Within PBEsol, BiCl9Cs3Sb (space group P3m1, no. 156) is found to have a theoretical band gap of 2.73 eV.

CSi9 (space group I-4, no. 82) (shear strain of +1.5% between the [100] and [001] directions) was studied in PBEsol, where its energy relative to the unstrained cell equals 1.098 meV/atom and its shear stress equals 1.334 GPa.

Within PBEsol, delafossite AlAuO2 (space group R-3m, no. 166) (input structure in space group R-3m) is found to have a theoretical band gap of 0.67 eV.

AsBrMn2 (space group R3m, no. 160) was studied in MACE-MPA-0 (machine-learned potential) (remark: doubtful: it includes the strain energy of another functional's geometry), where its formation energy equals -0.05 eV/atom.

Within r2SCAN, CuNiSeTe (space group R3m, no. 160) is found to have a density of states within about 0.2 eV of the Fermi level of 0.542 states/eV per atom and a mean Fermi velocity of 5.561 10⁵ m/s.

CdCuO2 (space group P3m1, no. 156) (uniaxial strain ε = +1.6% along [0001]) was studied in LDA (remark: doubtful), where its energy relative to the unstrained cell equals 1.172 meV/atom and its uniaxial stress, positive in tension equals 1.941 GPa.

Within r2SCAN, Pd3PtSi4 (space group Pm, no. 6) (+2.4% isotropic strain within the (010) plane) is found to have a lattice constant a of 5.713 Å, a lattice constant b of 3.396 Å, a lattice constant c of 6.222 Å, a density of 8.621 g/cm³, a mean distance to the nearest neighbour of 2.452 Å and a shortest distance from Si to its first shell of neighbours of 2.436 Å.

Within GLLB-SC, rhombohedral LiNbO3 (space group R3c, no. 161) (uniaxial strain ε = +0.8% along [0001]) is found to have a theoretical smallest direct gap of 6.032 eV. When unstrained LiNbO3 (R3c) is measured, the smallest direct gap is 3.8 eV (single crystal, optical absorption).

Within PBE, Ru3MnO8 (space group C2/m) is found to have a volume of 10.3 Å³/atom.

Within PBE, HfNb2O8Ti (space group I-42m, no. 121) (remark: doubtful: it includes the strain energy of another functional's geometry) is found to have a formation energy of -2.80 eV/atom.

Within PBEsol0, ordered Mg0.2Zn0.8O (space group R3m, no. 160) (+1% isotropic strain within the (0001) plane) is found to have a theoretical smallest direct gap of 3.292 eV. In experiments on Mg0.2Zn0.8O (alloy, Fm-3m), the smallest direct gap is 4.73 eV (film, abstract says band gap).

Within r2SCAN, a 2D form of BiITe (both in-plane lattice constants changed by +1%) (remark: doubtful) is found to have an ionization energy of 6.28 eV.